Calculated properties

Crystal & Space group & System & Functional & Remark & Mean atomic volume [Å³ per atom] & expt. \\
\hline
Na2ZnSnO4 & C2/m & - & MACE-MPA-0+D3(BJ) (machine-learned potential) & - & 11.6 & - \\
trigonal Mo2Cr2CN3 & P3m1, No. 156 & - & MACE-MPA-0 (machine-learned potential) & - & 9.3 & - \\
MoVS2Se2 & P-6m2 & - & PBE+D3(BJ) & - & 17.9 & - \\
rhombohedral Mg2TiSiO6 & R-3, No. 148 & R-3 chemical order, 0% hetero-pairs & DFT-r2SCAN & - & 9.5 & - \\
orthorhombic Ga2AlPAs2 & Imm2, No. 44 & - & DFT-PBE & - & 22.7 & - \\
alpha-GeSe & - & +0.75% [001] uniaxial strain & DFT (LDA) & doubtful: it relaxed to a cell whose proportions differ from the given one's by over 8% & 21.4 & unstrained GeSe (Pnma): volume 22.91 Å³/atom (diffraction) \\
cubic LiAgGa2 & Fm-3m, No. 225 & - & DFT-r2SCAN & - & 16.1 & - \\
WC-type MoN & P-6m2 & - & DFT-r2SCAN & - & 10.1 & MoN (P63mc): volume 10.01 Å³/atom (diffraction) \\
trigonal GaAlP2 & P3m1, No. 156 & - & PET-OMat-S (machine-learned potential) & - & 20.9 & - \\
Hf2WVO8 & C2/m & -3% biaxial strain in the (001) plane & MACE-MPA-0 (machine-learned potential) & - & 12.0 & - \\
Mg2SSe & Cm & - & DFT-PBEsol & - & 24.3 & - \\
Ti5C2N3 & R-3m & -3% biaxial strain in the (0001) plane & MACE-MPA-0 (machine-learned potential) & - & 9.4 & - \\
1T-TiSe2 & - & -1.6% isotropic strain within the (0001) plane & rev-vdW-DF2 & - & 20.9 & unstrained TiSe2 (P-3m1): volume 21.60 Å³/atom (diffraction) \\
cubic CsPbBr3 & - & - & DFT-r2SCAN & - & 41.8 & volume 40.45 Å³/atom (diffraction) \\
hexagonal BaAu5 & P6/mmm, No. 191 & +1.5% [1-100] uniaxial strain & DFT-PBEsol & - & 21.4 & unstrained BaAu5 (P6/mmm): volume 21.23 Å³/atom (diffraction) \\
monoclinic NbMo3C2N2 & Pm, No. 6 & -1.6% isotropic strain within the (010) plane & PET-MAD-S 1.6 (machine-learned potential) & - & 10.4 & - \\
tetragonal Mg2CdZnO4 & P4/mmm, No. 123 & - & WC & - & 10.6 & - \\
monoclinic Al7P3As4 & C2, No. 5 & +2% isotropic strain within the (001) plane & DFT-PBE & - & 22.9 & - \\
rhombohedral Be3Ti & R-3m, No. 166 & +0.8% [11-20] uniaxial strain & CHGNet 0.3.0 (machine-learned potential) & - & 10.3 & - \\
orthorhombic SnGe & Pmma, No. 51 & - & SevenNet-l3i5 (machine-learned potential) & - & 29.2 & - \\
Ca2CuNiO6 & P4/mmm & - & DFT-PBEsol & - & 10.4 & - \\
tetragonal MgPb4SSe4 & I4mm, No. 107 & +1.6% isotropic strain within the (110) plane & DFT-PBE & - & 28.9 & - \\
tetragonal Ta3Nb4N7 & I4/mmm, No. 139 & I4/mmm chemical order, 19% hetero-pairs & PET-OMat-S (machine-learned potential) & - & 11.0 & - \\
orthorhombic TiNbO4 & Cmmm, No. 65 & +1% [001] uniaxial strain & PET-OMat-S (machine-learned potential) & - & 11.5 & - \\
trigonal Ga4Te3Se & P3m1, No. 156 & +3% [0001] uniaxial strain & PBE+D3 & - & 30.3 & - \\
monoclinic GeSb2SeTe3 & Cm, No. 8 & -3% isotropic strain within the (010) plane & rev-vdW-DF2 & - & 28.6 & - \\
hexagonal MoReS2Se2 & P-6m2, No. 187 & -1.5% [11-20] uniaxial strain & PBE+D3(BJ) & - & 17.8 & - \\
tetragonal In2PAs & P-4m2, No. 115 & - & GFN1-xTB (tight binding) & - & 27.2 & - \\
rhombohedral BaSc2SnO6 & R32, No. 155 & at 16 GPa & rigid-ion Morse (force field) & - & 12.1 & - \\
Cd2ZnSe3 & P3m1 & - & DFT-PBE & - & 27.5 & - \\
trigonal GaAlN2 & P3m1, No. 156 & - & DFT-r2SCAN & - & 10.9 & - \\
C15 MgZn2 & - & - & DFT-PBEsol & - & 15.9 & MgZn2 (P63/mmc): volume 16.23 Å³/atom (diffraction) \\